## BaCu2Se2 (P-3m1)
HSE06 hybrid DFT results
unit-cell parameter a: 4.273 Å
cell parameter along the c axis: 7.316 Å
density ρ: 6.062 g/cc
mean distance to the closest neighbouring atom: 2.660 Å
min. internuclear distance: 2.522 Å

## cubic perovskite TiSrO3
MACE-MPA-0+D3(BJ) (machine-learned potential) results
Voigt–Reuss–Hill shear modulus: 113.3 GPa
Young's modulus (Voigt–Reuss–Hill average): 281.0 GPa
C11: 332.6 GPa
C12: 103.6 GPa
C44: 112.6 GPa
Voigt-Reuss-Hill Poisson ratio ν_VRH: 0.240
measured: shear modulus = 116.8 GPa, Young's modulus = 285 GPa, C11 = 316 GPa (cubic perovskite), C12 = 102.5 GPa (single crystal, 293 K, ultrasonic), C44 = 121.5 GPa (single crystal, 300 K), Poisson's ratio = 0.23